Simulation summary

According to hybrid DFT (HSE06), orthorhombic HgSe [Pmmn] has a theoretical energy band gap of 0.33 eV. Measurements on HgSe (F-43m) find a band gap of 0.0 eV (zero-gap material). According to BEEF-vdW, rhombohedral LiIrO2 [R-3m] has a conduction-band effective mass of 1.09 mₑ. According to PET-OMat-S (machine-learned potential), tetragonal Ti3Pt2Ga [P4/mmm] has a formation energy of -0.76 eV per atom. At the r²SCAN+rVV10 level, CSe [Pnma] shows a cell volume per atom of 26.7 Å3/atom. According to HSE12, monoclinic Lu2BiAsO8 [C2] has a theoretical minimum vertical band gap of 3.620 eV. According to HISS+SOC, tetragonal BeCd3S4 [I-42m] has a theoretical energy band gap of 3.16 eV. According to DFT (PBEsol), trigonal Pd3In2 [P-3m1] has a wavenumber of the lowest-lying optical phonon at the Brillouin zone centre (negative if imaginary) of 79.03 cm^-1. At the MACE-MPA-0 (machine-learned potential) level, hexagonal Zr3RuAl3Sn2 [P-62m] shows a wavenumber of the lowest-lying optical phonon at the Brillouin zone centre (negative if imaginary) of 91.71 cm^-1. According to DFT (r2SCAN), GaAl2BP4 [R3m] (+1.2% biaxial strain in the (0001) plane) has a strain energy of 3.379 meV per atom and an average in-plane stress (tensile positive) of 2.420 GPa. According to DFT (r2SCAN), monoclinic Si2S3O [C2] has a theoretical energy band gap of 3.78 eV. According to PBE0+SOC, monoclinic In2Al3GaAs4Sb2 [Cm] has a theoretical energy band gap of 0.99 eV. According to DFT (r2SCAN), Y3ScGe4 [Cm] has a formation energy of -0.95 eV per atom. At the PET-MAD-S 1.6 (machine-learned potential) level, orthorhombic Ti2MoAl [Ama2] shows a B0 of 130 GPa. According to BLYP, trigonal Ba3Au2Zn2As4 [P-3m1] (remark: without LO-TO splitting) has an ω_max(Γ) of 176 cm^-1. According to r²SCAN+SOC, orthorhombic TaV3Mo4 [Pmmm] has an average DOS within approximately ±0.2 eV of the Fermi level of 0.723 states/eV per atom. According to AM05, RhGaS [Pmn21] (+2% uniaxial strain along [010]) has a strain energy of 3.462 meV per atom and a uniaxial stress σ (positive in tension) of 3.439 GPa. At the rigid-ion Morse (force field) level, orthorhombic Sr2SnO4 [Cmce] (at 10 GPa) (remark: doubtful: the result may have an error that comes from the set-up or the analysis) shows a wavenumber of the lowest-lying optical phonon at the Brillouin zone centre (negative if imaginary) of 102.9 cm^-1. At the r²SCAN+D3(BJ) level, TiBr2Cl [P1] shows a magnetic moment per atom of 0.25 μB/atom. At the hybrid DFT (HSE06) level, cubic HfCu4Zn [F-43m] shows a cell volume per atom of 13.8 Å3/atom. At the DFT (PBEsol) level, rock-salt YS [Fm-3m] shows a VRH Poisson's ratio of 0.303, a polycrystalline longitudinal sound velocity of 5.820 km/s, a vt (polycrystal) of 3.095 km/s and an elastic Debye temperature θD of 377.2 K. Experiment gives it a Poisson's ratio of 0.284 (NaCl type, polycrystal), a longitudinal speed of sound of 5.794 km/s (single crystal, isotropic average of ultrasonic single-crystal elastic constants), a transverse speed of sound of 3.181 km/s (single crystal, isotropic average of ultrasonic single-crystal elastic constants) and a Debye temperature of 358 K (single crystal, calorimetric, low-temperature specific heat). According to DFT (r2SCAN), orthorhombic ordered In0.25Ga0.25Al0.5Sb [Pmm2] has a theoretical minimum vertical band gap of 0.917 eV. At the r²SCAN+D3(BJ)-ATM level, rhombohedral KIrS2 [R3m] (remark: doubtful: it includes the strain energy of another functional's geometry) shows a formation energy of -0.95 eV per atom. According to DFT (PBEsol), monoclinic ordered ZnSiP1.5Sb0.5 [C2] has a hole effective mass (harmonic mean over directions) of 0.211 mₑ, an isotropic shear modulus μ (Hill approximation) of 47.53 GPa, a Hill-averaged Young's modulus of 119.2 GPa, a VRH Poisson's ratio of 0.254 and a polycrystalline longitudinal sound velocity of 5.955 km/s. At the AM05 level, Ag4RhNi [I422] shows a magnetic moment per atom of 0.14 μB/atom.